DFT results

Crystal, Space group, System, Method, Remark, Result, expt.
AgRu, #187, lattice fixed to that of CoAg, PBE, -, mean Fermi speed 3.460 10⁵ m/s, -
NiCoMn2, #47, -, rVV10, -, DOS near EF (about ±0.4 eV) 1.307 states/eV per atom; DOS spin polarization near EF -0.87 %; max. atomic spin moment ms 2.326 μ_B, -
GaP, #205, -, GFN1-xTB (tight binding), -, volume 21.0 A^3/atom, GaP (F-43m): volume = 20.24 Å³/atom (diffraction)
Mg4SeTe3, #156, -, PBE, -, unit cell dimension a 4.519 angstrom; lattice constant c 14.68 angstrom; mass density 3.575 g/cm³; mean nearest-neighbor separation 2.727 angstrom; shortest Se nearest-neighbour distance 2.590 angstrom; maximum distance from Se to its first-shell neighbors 2.691 angstrom, -
AgAsNF, #160, lattice fixed to that of NaAsNF, PBE+D3(BJ), -, lowest ω_opt(Γ) (< 0 if imaginary) 51.11 cm⁻¹; direction-averaged optical dielectric constant 10.55; static refractive index n(0) averaged over directions 3.248, -
ZnCd2MgO4, #156, -, HSE06@PBE, -, calculated bandgap 1.82 eV, -
NiAl3, R-3m, "+1.5% biaxial strain in the (0001) plane, other dimensions held", rev-vdW-DF2, -, DOS near EF (about ±0.2 eV) 0.322 states/eV per atom, -
perovskite-type Sc3BIn, -, -, PBEsol, -, DOS near EF (about ±0.2 eV) 0.955 states/eV per atom, -
HgMg3F8, #12, -, WC, doubtful, hole effective mass (harmonic mean over directions) 7.001 m_0, -
Ca6BiPbN2, Fm-3m, -, LDA, without LO-TO splitting, highest optical phonon frequency at Γ 409 cm⁻¹, -
cubic SnMg2, -, P = 8 GPa, r²SCAN, -, volume 22.5 A^3/atom, SnMg2 (Fm-3m) at ambient pressure: volume = 25.73 Å³/atom (diffraction)
GeS2, -, "2D sheet, biaxial in-plane strain ε = +1.6%", PBEsol, -, energy difference ΔE with respect to the unstrained lattice 4.550 meV/atom; avg. in-plane σ2D (tension > 0) 1.131 N/m, -
RbZn4As3, P4/mmm, +1.6% uniaxial strain along [110], PBEsol+D3(BJ), -, calculated bandgap 0.00 eV, "unstrained RbZn4As3 (P4/mmm): band gap = 0.58 eV (polycrystal, Arrhenius fit of intrinsic resistivity above 595 K)"
ScGaN2, #156, -, MACE-MPA-0 (machine-learned potential), without LO-TO splitting, highest optical phonon frequency at Γ 509 cm⁻¹, -
AlCoBi2O6, #123, -, LAK, -, max. atomic spin moment ms 0.000 μ_B, -
NiRu5Ge3Si3, #44, +1.6% uniaxial deformation along [010], r²SCAN, -, unit cell dimension a 4.153 angstrom; lattice constant b 12.77 angstrom; lattice constant c 5.864 angstrom; mass density 9.252 g/cm³; mean nearest-neighbor separation 2.532 angstrom; shortest Si nearest-neighbour distance 2.528 angstrom, -
MnTe, #194, -, SevenNet-0 (machine-learned potential), doubtful: it relaxed to a cell whose proportions differ from the given one's by over 8%, volume 22.9 A^3/atom, volume = 25.25 Å³/atom (diffraction)
Pt3W, #139, -0.75% biaxial strain parallel to (001), PET-OMat-S (machine-learned potential), -, energy difference ΔE with respect to the unstrained lattice 1.976 meV/atom; mean in-plane stress (negative in compression) -2.820 GPa, -
Ga4NP2As, #160, -, MACE-MPA-0 (machine-learned potential), -, ΔHf -0.25 eV atom⁻¹, -
L12 Co3Pd, -, lattice fixed to that of PdCu3, PBEsol, -, net spin moment 1.40 μ_B/atom, -
1T-HfS2, P-3m1, -, PBE+D3(BJ), -, bulk modulus K 39 GPa, bulk modulus = 31.9 GPa
NbHf2N3, #164, lattice fixed to that of Hf2ZrN3, PBE, -, "DOS near EF (about ±0.2 eV) 0.341 states/eV per atom; free-carrier plasma energy averaged over all directions 7.631 eV; free-carrier plasma energy in the ab plane 8.079 eV; ħω_p,c 6.643 eV; ρ × λ (directional average) 7.494 10⁻¹⁶ Ω m²; resistivity–mean free path product in the basal plane 6.583 10⁻¹⁶ Ω m²", -
GaCr3, #223, -, MACE-MPA-0 (machine-learned potential), -, ΔHf -0.04 eV atom⁻¹, "formation enthalpy = -47.2 kJ/mol (powder, 298 K, direct synthesis calorimetry)"
SnSi3, #160, +3% uniaxial deformation along [0001], PBEsol, -, unit cell dimension a 4.009 angstrom; lattice constant c 20.45 angstrom; mass density 3.552 g/cm³; mean nearest-neighbor separation 2.431 angstrom; shortest Si nearest-neighbour distance 2.377 angstrom; maximum distance from Si to its first-shell neighbors 2.644 angstrom, -